Calculated properties

Sc6Co16Si7 in Fm-3m by r2SCAN => largest atomic moment 1.24 μB, magnetisation 0.00 T, size of the spin polarisation at Fermi level 0.00 %, lead of parallel spins over the best other order -17 meV per magnetic atom
ilmenite-type KSbO3 by r2SCAN => density 4.50 g/cm³, energy above competing phases 6 meV/atom, cohesive energy 4.16 eV/atom
half-Heusler YPtSb by r2SCAN => relative energy of the PbFCl-type form 294 meV per atom
cubic Li9NS3 in Pm-3m by r2SCAN => formation energy -1.18 eV per atom
tetragonal chromium niobium oxide CrNbO4 in I41md by r2SCAN => formation energy -2.71 eV per atom
LaCoSb3 in Pbcm by r2SCAN => volume 24.7 Å³ per atom
Co3Se4 in C2/m, no spin by r2SCAN+rVV10 => volume 15.8 Å³ per atom [experiment: Co3Se4 (C2/m): volume = 16.29 Å³/atom (diffraction)]
CsCl-type CaPd in Pm-3m by r2SCAN => formation energy -0.66 eV per atom
ludwigite (Mg2FeO2(BO3)) by HSE06 (remark: the magnetic order is undecided) => net magnetic moment 0.00 μB per atom
rhombohedral NaBS2 in R-3c by diffusion Monte Carlo on cohesion (with LDA's fixed nodes) => cohesive energy by diffusion Monte Carlo 4.13 eV per atom
Bi3SbS6 in P21/m by HSE06 => net magnetic moment 0.00 μB per atom
rhombohedral Y2SiS in R-3m by r2SCAN+rVV10 => volume 23.1 Å³ per atom
monoclinic manganese ruthenium arsenide MnRuAs4 in P2/m by r2SCAN => bulk modulus 99 GPa
tetragonal Cd5TeSe4(120) surface in I-4 by r2SCAN+rVV10 => surface energy 0.45 J/m²
tetragonal barium vanadium oxide Ba3V2O7 in I4/mmm by r2SCAN => shear modulus 63 GPa, Young's modulus 163 GPa
monoclinic silver phosphide Ag3P11(010) surface in Cm by r2SCAN => surface energy 0.50 J/m²